DFT results

| formula | space group | method | V/N [A^3/atom] | experiment |
|---|---|---|---|---|
| Cu2CeCs2Se4 | C2/m, #12 | r2SCAN+rVV10 | 27.6 | - |
| AgNiSc2 | Fm-3m, #225 | DFT (r2SCAN) | 17.8 | - |
| TmNi2Si2 | I4/mmm | DFT (r2SCAN) | 14.4 | - |
| Pt3Ge2Si2 | C2/m | DFT (r2SCAN) | 16.6 | - |
| CoCu2Cl5 | Cm, #8 | r2SCAN+U+rVV10 | 21.6 | - |
| gallium orthovanadate | I-4, #82 | DFT (r2SCAN) | 19.5 | - |
| ZnCu3Ni6 | Cm, #8 | DFT (r2SCAN) | 11.1 | - |
| K2Cu3Se4O12 | P-1, #2 | DFT (r2SCAN) | 14.7 | - |
| BiSrK | Pnma, #62 | r2SCAN+rVV10 | 41.0 | - |
| Pt4Pd3V2 | C2/m, #12 | DFT (r2SCAN) | 14.6 | - |
| Np3YTl4S8 | R-3m, #166 | r2SCAN+rVV10 | 26.8 | - |
| GaIrRh6 | P4/mmm, #123 | DFT (r2SCAN) | 13.8 | - |
| MnCs2P2O7 | Pnma, #62 | r2SCAN+U | 18.2 | - |
| AuNb4C2As | P-6m2, #187 | DFT (r2SCAN) | 14.7 | - |
| Zr2Sc3YN6 | C2/m, #12 | DFT (r2SCAN) | 12.1 | - |
| CsAuNH3 | C2/c, #15 | DFT (r2SCAN) | 18.0 | - |
| Sc2Co2Si2C | C2/m | DFT (r2SCAN) | 13.5 | - |
| C18H14Cl4CuN4O10 | P-1 | r2SCAN+rVV10 | 10.4 | - |
| MgAgF4 | P21/c, #14 | DFT (r2SCAN) | 12.5 | - |
| La2Ir3Si5 | Ibam | DFT (r2SCAN) | 17.6 | - |
| AlNi3Fe | C2/m, #12 | DFT (r2SCAN) | 11.3 | - |
| CaCr2O6 | C2/m | r2SCAN+U | 14.1 | - |
| C14H14B2N2O12Pt | P-1, #2 | r2SCAN+rVV10 | 9.5 | volume = 9.90 Å³/atom (173 K, diffraction) |
| Ca4Rh9Ga5 | R-3m | DFT (r2SCAN) | 17.2 | - |